Q: What does GGA-PBE give for a two-dimensional (2D) nanosheet of ordered W0.5Mo0.5O3 (Pmn21) (thickness 1 layer) (remark: doubtful)?
A: The VBM depth below vacuum is 8.8 eV.

Q: What does GGA-PBE give for NaGaSe2 (I4/mcm)?
A: The atomic volume is 24 Å^3/atom.

Task: estimate the r²SCAN+D3(BJ) result for a two-dimensional (2D) nanosheet of rhombohedral MoS2 (2 monolayers).
Answer: directionally averaged hole effective mass (harmonic mean) 1.025 m0

Task: estimate the r2SCAN meta-GGA result for Te on the S site (site 1 of 3) in a sheet of TaSn2S3Se3 (1 in every 9 substituted) (remark: doubtful).
Answer: work function Φ 5.4 eV

Task: estimate the r2SCAN meta-GGA result for a neutral Mo vacancy (site 3 of 4) in ordered MoS1.75Se0.25 (P3m1) (48 atoms per supercell, pure elements as reference) (remark: doubtful: it includes the strain energy of another functional's geometry).
Answer: defect formation energy 5.9 eV

Task: estimate the SevenNet-l3i5 (machine-learned potential) result for neutral Al on the Ti site in TiCo2Al (P4/mmm) (32 atoms per supercell, pure elements as reference).
Answer: defect formation energy -0.6 eV

Task: estimate the r2SCAN meta-GGA result for the TaW (010) surface (Cmme) (9.2 Å thick layer).
Answer: mean nearest-neighbor separation 2.738 Å, film thickness measured between the outermost atomic centers 6.933 Å and shortest interatomic distance d_min 2.682 Å

Task: estimate the SevenNet-0 (machine-learned potential) result for Si on the Sb site (next to 4 Bi, 2 Sb and 6 Yb) in YbBiSb (Amm2) (1 in every 12 substituted).
Answer: ΔE_sub 1.0 eV

Task: estimate the rev-vdW-DF2 result for ZnBi2Te4 (R-3m).
Answer: lattice constant a 4.332 Å, cell length c 40.58 Å, ρ 7.507 g/cm^3, mean nearest-neighbor separation 3.004 Å and mean layer spacing 13.53 Å

Q: What does MACE-MPA-0+D3(BJ) (machine-learned potential) give for ordered MgI1.25Br0.75 (Cm)?
A: The atomic volume is 32 Å^3/atom.

Task: estimate the SevenNet-l3i5 (machine-learned potential) result for AlIn2Ga2Sb5 (P1).
Answer: polycrystalline P-wave velocity 3.309 km/s, polycrystalline transverse sound velocity 1.750 km/s and Debye temperature from elastic wave velocities 182.7 K

Task: estimate the GGA-PBEsol result for a two-dimensional (2D) nanosheet of Bi3SbS3Te3 (remark: doubtful).
Answer: VBM depth below vacuum 5.7 eV

Task: estimate the HSE06@PBE result for the ordered PbS0.5Se0.5 (110) surface (P4/mmm) (9.0 Å thick layer).
Answer: calculated minimum direct band gap 1.254 eV
As measured, bulk PbS0.5Se0.5 (alloy, Fm-3m) has a band gap of 0.33 eV (300 K).

Task: estimate the r²SCAN+D3(BJ)-ATM result for the Mo4GaS8 (001) surface (F-43m) (14.5 Å thick layer) (remark: doubtful).
Answer: work function Φ 5.1 eV

Q: What does PET-MAD-S 1.6 (machine-learned potential) give for the (110) surface of B2 PdCu (Pm-3m) (10.5 Å film)?
A: The specific surface energy is 1.7 J m⁻².

Q: What does GGA-PBE give for ordered Pb2Si0.5Ge0.5 (P4/mmm)?
A: The lattice constant a is 5.106 Å, the cell length c is 7.080 Å, the ρ is 8.363 g/cm^3, the mean nearest-neighbor separation is 3.090 Å and the average distance between Si and its 8 nearest neighbours is 3.081 Å.

Task: estimate the GGA-PBE result for a neutral Si vacancy (site 4 of 4) in Ir2PtNiSi4 (Pm) (32-atom simulation cell).
Answer: electronic density of states near the Fermi level (within about 0.4 eV) 0.315 states/eV per atom

Q: What does HSE06@PBE give for the TaNbO5 (100) surface (Pmn21) (9.6 Å thick layer)?
A: The VBM depth below vacuum is 7.4 eV.

Q: What does r2SCAN meta-GGA give for a two-dimensional (2D) nanosheet of CaBiS2F?
A: The calculated energy gap is 1.0 eV.

Task: estimate the GGA-PBE result for KRbHfCl6 (F-43m).
Answer: bulk modulus K 11 GPa

Task: estimate the GGA-PBE result for a (0001) film of Ti (about 9 Å thick, with Ta for the outermost Ti).
Answer: mean nearest-neighbor separation 2.875 Å, vertical distance between the top and bottom atoms 7.022 Å and nearest-neighbor distance between a substituted site and the rest of the film 2.875 Å

Q: What does r2SCAN meta-GGA give for the (010) surface of TiTaSi4 (Amm2) (7.1 Å film)?
A: The work function Φ is 4.8 eV.

Task: estimate the GGA-PBE result for Br substituting for S (site 2 of 7) in W4S7Te (P3m1) (1 in 21).
Answer: calculated HOMO-LUMO gap 0.000 eV

Q: What does r2SCAN meta-GGA give for MoSi4C5 (P3m1)?
A: The lattice constant a is 3.092 Å and the cell length c is 13.10 Å.